Simulation summary

With r2SCAN, we obtain for BaSr4Ir (C2/m) an atomic volume of 48.1 A^3/atom.
Calculations on YNi₂Ga₅ (Immm, orthorhombic) with r2SCAN yield a G-modulus of 52.9 GPa, an E of 137 GPa, a negative ratio of transverse to axial strain of 0.29, a ρ of 7.22 g/cm³, a hydrostatic bulk modulus of 108 GPa and an AU of 0.24.
Calculations on PtAs2 (Pa-3) with r2SCAN yield a band gap pressure coefficient of 31.0 meV/GPa, a calculated ∂Eg/∂(ln V) of -4.73 eV, a calculated direct-gap volume deformation potential aV of -6.11 eV and a hydrostatic bulk modulus of 153 GPa. In experiments on PtAs2 (Pa-3), the bulk modulus is 224 GPa (cubic pyrite, powder, synchrotron X-ray diffraction in diamond anvil cell).
With r2SCAN, we obtain for Co₁₃Ga₉ (C2/m, monoclinic) a total magnetic moment per atom of 0.70 μ_B/atom.
Calculations on Mg₂AgGa₃ (Pmm2, orthorhombic) with r2SCAN yield an average Bader volume of Mg of 6.6 Å³, an average Bader volume of Ag of 25.4 Å³ and an average Bader volume of Ga of 23.4 Å³.
Calculations on Tl₃PrPm₂Te₆ (C2/m, monoclinic) with HSE06 (remark: 4f levels left out) yield a calculated smallest direct gap of 1.80 eV, a calculated E_gap with SO coupling of 0.82 eV and a calculated lowest direct bandgap including spin-orbit interaction of 1.63 eV.
With r2SCAN, we obtain for SrYAl3O7 (Cmm2) an E_form of -3.44 eV atom⁻¹.
Calculations on CeThS₄ (P4/mmm, tetragonal) with r2SCAN yield a calculated smallest direct gap of 0.95 eV and a calculated E_gap with SO coupling of 0.80 eV.
Calculations on Zr₆CoPd (I4/mmm, tetragonal) with r2SCAN yield a L* (CIELAB colour) of 81, a CIELAB a* of 2, a b* coordinate in CIELAB colour space of 4 and a chroma C* of 5.
With r2SCAN+rVV10, we obtain for C12H10CoKN10 (C2/c) a K 3p electron count per atom (filled states) of 6.0, a centroid of the occupied K 3p PDOS (E_VBM = 0) of -10.94 eV, a Co 3d electron count per atom (filled states) of 7.6, a centroid of the occupied Co 3d PDOS (E_VBM = 0) of -1.82 eV, a C 2p electron count per atom (filled states) of 2.6 and a centroid of the occupied C 2p PDOS (E_VBM = 0) of -3.89 eV.
With r2SCAN+rVV10, we obtain for SrPtBi₂ (Cmmm, orthorhombic) an unscreened free-carrier plasma energy ħω_p of 3.04 eV, a minimum Drude plasma frequency over polarization directions of 2.68 eV, an energy of the lowest-lying plasmon of 10.40 eV, a solar absorptance at zero transmittance of 47 %, a T_lum (film thickness 10 nm) of 30 % and a width of the energy range where the principal components of Re ε differ in sign of 0.00 eV.
With r2SCAN+U, we obtain for Ba₂NiOsO₆ (Fm-3m, cubic) an absorptive part of the interband relative permittivity at 3 eV of 5.3 and an absorptive part of the interband relative permittivity at 5 eV of 0.64.
Calculations on Sr2Zn4In3Sn (P-4m2) with r2SCAN yield an absorptive part of the interband relative permittivity at 3 eV of 17 and an absorptive part of the interband relative permittivity at 5 eV of 4.4.
With HSE06, we obtain for YSc2S2 (R-3m) a calculated bandgap of 0.00 eV.
With r2SCAN shifted to the HSE06 gap, we obtain for Na₄Be₃O₅ (C2/c, monoclinic) a direct absorption edge (α = 1 μm⁻¹) of 5.26 eV, a calculated excess of the optical onset over the energy gap of 0.26 eV, a direct absorption edge (α = 10 μm⁻¹) of 6.18 eV, an absorption coefficient at 589 nm from direct transitions of 0.00 per μm and an ideal solar conversion efficiency of a 0.5 micron thick PV cell without phonon-assisted absorption of 0.0 %.
With r2SCAN+rVV10, we obtain for La₂AgBi₄ (P-4m2, tetragonal) a mean net atomic charge of La from Bader analysis of 1.48 e, a mean net atomic charge of Ag from Bader analysis of -0.48 e and a mean net atomic charge of Bi from Bader analysis of -0.62 e.
Calculations on Pb(PF₆)F (P-1, triclinic) with r2SCAN+rVV10 yield a VB1–VB2 splitting of 0.01 eV.
Calculations on Sr2BiBr (R-3m) with HSE06 yield a calculated smallest direct gap of 1.14 eV, a calculated E_gap with SO coupling of 0.61 eV and a calculated lowest direct bandgap including spin-orbit interaction of 0.61 eV.
With r2SCAN, we obtain for Ca₃Tl₂Pb (Cmmm, orthorhombic) an EFG Vzz (Tl) of 2.04 ×10²¹ V/m², a ηQ(Tl) of 0.34, an EFG Vzz (Pb) of 21.4 ×10²¹ V/m² and a ηQ(Pb) of 0.07.
With r2SCAN, we obtain for Y4MnS7 (Cm) a band gap pressure coefficient of -55.3 meV/GPa, a calculated ∂Eg/∂(ln V) of 4.26 eV, a calculated direct-gap volume deformation potential aV of 4.16 eV, a d ln μ/d ln V of the magnetic moment μ of 0.11 and a hydrostatic bulk modulus of 77.1 GPa.
With r2SCAN+rVV10, we obtain for La₈CoIr₃ (R-3m, rhombohedral) a worst-axis ρ0λ of 22.4 ×10⁻¹⁶ Ω m² and a transport spin polarization of -9 %.
With r2SCAN, we obtain for Na₂LiBO₃ (C2, monoclinic) an electron effective mass of 0.53 m_0.
With r2SCAN+U, we obtain for KSrCrO₄ (Pnma, orthorhombic) an electron effective mass mn* (density of states) of 3.5 m_0, an electron effective density of states (Nc) at 300 K of 1.6e+20 per cm³, a separation between the lowest conduction band and the next one of the same spin of 0.00 eV, a separation between the spin-up and spin-down conduction band minima of 0.86 eV, a mh* of 3.7 m_0 and an effective hole mass for density of states calculations of 2.6 m_0.
Calculations on La₄Pd (I4/m, tetragonal) with r2SCAN yield a real part of the dielectric constant at a wavelength of 633 nm of -9.9 and a dielectric loss factor ε″ at 633 nm wavelength of 22.
With r2SCAN, we obtain for Nb₄V₂Zn₃C₃ (C2/c, monoclinic) a C 2p electron count per atom (filled states) of 3.2 and a centroid of the occupied C 2p PDOS (EF = 0) of -4.52 eV.
Calculations on ZrOsSi (Pnma) with r2SCAN yield a L* (CIELAB colour) of 75, a CIELAB a* of 1, a b* coordinate in CIELAB colour space of 1 and a chroma C* of 1.
Calculations on CaCuCrSe₃ (P2₁/m, monoclinic) with HSE06 yield a calculated bandgap of 0.90 eV.
With r2SCAN, we obtain for Li₂CaPaSe₄ (I-4m2, tetragonal) a Pa 6d electron count per atom (filled states) of 2.5, a Pa 5f electron count per atom (filled states) of 1.9, a centroid of the occupied Pa 5f PDOS (E_VBM = 0) of -1.02 eV, a Se 4p electron count per atom (filled states) of 4.9 and a centroid of the occupied Se 4p PDOS (E_VBM = 0) of -2.95 eV.
Calculations on huntite-type YSc₃(BO₃)₄ with r2SCAN yield an electron effective mass mn* (density of states) of 13 m_0, an electron effective density of states (Nc) at 300 K of 1.2e+21 per cm³, an energy separation between the two lowest conduction bands of 0.03 eV, a mh* of 4.0 m_0, an effective hole mass for density of states calculations of 3.4 m_0 and a valence band effective density of states Nv at 300 K of 1.5e+20 per cm³.
With r2SCAN, we obtain for Zr₂TaZn (Pmmm, orthorhombic) an E_form of -0.08 eV atom⁻¹.
Calculations on Rb₂KAu₃Sb₂ (R-3m, rhombohedral) with r2SCAN+rVV10 yield a calculated bandgap of 1.28 eV.
With r2SCAN+rVV10, we obtain for Rb₂Hg₂PuTe₄ (C2/m, monoclinic) a centroid of the occupied Pu 5f PDOS (EF = 0) of -1.01 eV, a Te 5s electron count per atom (filled states) of 1.8, a centroid of the occupied Te 5s PDOS (EF = 0) of -11.78 eV, a Te 5p electron count per atom (filled states) of 4.8 and a centroid of the occupied Te 5p PDOS (EF = 0) of -3.03 eV.